Compound	Symmetry	Case	Functional	Remark	Result	expt.
trigonal WMoSe3Te	P3m1, trigonal	-	r²SCAN	-	calculated VBM–CBM gap 0.78 eV	-
orthorhombic ScTaO4 (scandium orthotantalate)	Cmmm, orthorhombic	-	DFT-LDA	-	directionally averaged hole effective mass (harmonic mean) 2.079 m_e	-
cubic Sn5Si3	P-43m, cubic	-	PET-OMat-S (machine-learned potential)	-	Voigt–Reuss–Hill shear modulus 30.56 GPa; Young's modulus (Voigt–Reuss–Hill average) 75.05 GPa; elastic stiffness c11 75.43 GPa; elastic stiffness c12 31.28 GPa; elastic stiffness c44 38.00 GPa; νH 0.228	-
CsNiCl3-type cesium cadmium tribromide	-	+2% uniaxial strain along [11-20]	PET-OMAD-S (machine-learned potential)	-	atomic volume 34.0 Å3/atom	unstrained CsCdBr3 (P63mc): volume 34.87 Å³/atom (293 K, diffraction)
orthorhombic TaNbP2	Pmmn, orthorhombic	-	WC	-	N(E) within ~0.2 eV of EF 0.617 states/eV per atom	-
zinc-blende ZnS	F-43m	-3.6% biaxial strain in the (001) plane	Stillinger-Weber (force field)	without LO-TO splitting	highest Γ-point phonon frequency 480 cm-1	unstrained ZnS (F-43m): highest zone-centre phonon 278 cm⁻¹ (at 16 K, by Raman scattering)
monoclinic zirconium(IV) oxide	P2_1/c, monoclinic	-1.6% biaxial strain in the (100) plane	GGA-PBE	-	lattice parameter a 5.254 Å; cell length b 5.161 Å; cell parameter along the c axis 5.294 Å; density 5.784 g/cm^3; avg. NN distance rNN 2.086 Å; minimum distance from Zr to its nearest neighbors 2.052 Å	ZrO2 (P21/c): a = 5.147, b = 5.205, c = 5.319 Å (powder XRD, on the paper's own axes); unstrained ZrO2 (baddeleyite, P21/c): density 5.89 g/cm³
cubic Mn3Ru4AgO12	Im-3, cubic	-	r²SCAN	-	total magnetic moment per atom 0.90 μB/atom	-
orthorhombic ZrTiVSi3	Amm2, orthorhombic	-	r²SCAN	-	longest center-to-vertex distance in the Zr coordination polyhedron 2.874 Å	-
tetragonal AuBi3	P4/mmm, tetragonal	-	SevenNet-0 (machine-learned potential)	-	energy per atom referenced to the Fm-3m structure -68.56 meV/atom	-
TiTaAl4	Amm2	-2% biaxial strain in the (010) plane	PET-OMAD-S (machine-learned potential)	-	strain energy 8.634 meV/atom; mean in-plane stress σ∥ (positive = tensile) -4.229 GPa	-
trigonal MgGeN2 (magnesium germanium nitride)	P3m1, trigonal	-0.5% biaxial strain in the (0001) plane	PET-MAD-S 1.6 (machine-learned potential)	without LO-TO splitting	highest Γ-point phonon frequency 855 cm-1	-
monoclinic CuSn2GeO4	Cm, monoclinic	-	rev-vdW-DF2	-	atomic volume 15.0 Å3/atom	-
NaCl-type thallium monobromide	-	+2.4% uniaxial strain along [001], other dimensions held	GGA-PBE	without LO-TO splitting	highest Γ-point phonon frequency 45 cm-1	unstrained TlBr (Pm-3m): zone-centre TO phonon 43 cm⁻¹ (table mostly at 300 K)
monoclinic GeSi2N4	Pm, monoclinic	+2% biaxial strain in the (001) plane	HSE06@PBE	-	calculated min. direct gap 4.833 eV	-
Cs4Fe3NiF12	Im-3m	-	PBE+U	-	lattice parameter a 8.625 Å	-